[MACE-MPA-0 (machine-learned potential)] Ni3AgZn4 (Cmmm), (010) surface plane, t_film = 18.0 Å: surface energy = 1.57 J/m2
[DFT (PBE)] TaCrC2 (P-6m2): volume = 11.7 Å³/atom
[PBE+D3(BJ)] In6Se5S (Cm), two-dimensional crystal, 2-layer-thick film: cleavage energy = 0.32 J/m2
[rSCAN] t-hafnium oxide, (100) surface plane, t_film = 5.3 Å: electron affinity = 1.92 eV; vs experimental value: HfO2 (phase not stated): electron affinity = 2.7 eV
[DFT (PBE)] Al2SbBi (P-4m2): calculated widest gap near the Fermi level = 0.658 eV, calculated gap between filled and empty levels = 0.658 eV
[DFT (PBEsol)] TaMoN2 (P3m1), Nb_Mo center (site 2 of 2), 1 of 8 replaced: substitution energy = -1.42 eV
[DFT-LDA] Ga2AlSbAs2 (C2): hole mass (harmonic mean over directions) = 0.102 m_e
[DFT (PBEsol)] Mg2SiO4 (P-3m1), N substituting for O (site 2 of 2), 6.25% N: lattice constant a = 5.962 Å, lattice constant c = 4.817 Å, mean distance from the doped site to its nearest neighbour = 1.738 Å, change in volume per atom = 0.891 %
[r2SCAN meta-GGA] HgZnSeTe (R3m), (11-20) surface plane, t_film = 8.6 Å: surface energy = 0.24 J/m2
[DFT (PBE)] HfTiGeSi3 (C2), (100) surface, 6.5 Å film: surface energy = 1.67 J/m2
[r2SCAN meta-GGA] C15 YIr2 (Fd-3m), Sc_Y center, 1 of 8 replaced: density of states within about 0.4 eV of the Fermi level = 0.730 states/eV per atom
[PBE0@PBE] Ga2TeSe (P-3m1), sheet, 2 layers: calculated smallest direct gap = 2.405 eV; vs experimental value: GaTe0.5Se0.5 (alloy, monoclinic, C2/m): band gap = 1.8 eV (nanostructure, photoluminescence)
[MACE-MPA-0 (machine-learned potential)] Hf3Se5Te (R3), two-dimensional crystal, 1L (remark: doubtful: it includes the strain energy of another functional's geometry): energy of formation = -1.27 eV/atom
[r2SCAN meta-GGA] pyrite iridium oxide, (001) surface plane, t_film = 7.3 Å: work function = 5.53 eV
[DFT-LDA] Cu4OS (P-43m): mean electron mass = 0.18 m_e
[DFT-LDA] LiH2N (C2), neutral v_H center (site 1 of 2), 32-atom supercell: calculated widest gap near the Fermi level = 2.283 eV, calculated gap between filled and empty levels = 0.172 eV